First-principles data

[HSE] Sr3Ga2O6 (R-3c): calculated smallest direct gap = 3.959 eV
[r²SCAN] MoPbO4 (I4_1/a), at 16 gigapascals: calculated smallest direct gap = 2.205 eV
[HSE06+D3] SnI3 (R-3): calculated smallest direct gap = 2.712 eV
[HISS] Bi2LaO4Cl (P4/mmm), cell parameters taken from TmBi2O4Cl: calculated smallest direct gap = 3.249 eV [lab value: unstrained Bi2LaO4Cl (P21/c): band gap = 2.79 eV (powder, optical absorption edge)]
[GW (G0W0@r2SCAN)] Mg2SnSiN4 (I-4), -1.5% biaxial strain in the (001) plane: calculated smallest direct gap = 4.046 eV
[TPSS] RaAs2O6 (P-31m), +2.4% uniaxial strain along [1-100]: calculated smallest direct gap = 3.835 eV
[HSE] Rb2ZrI3Br3 (R-3m), at 2 GPa: calculated smallest direct gap = 2.637 eV
[TASK] AlIn2P2As (P3m1): calculated smallest direct gap = 1.759 eV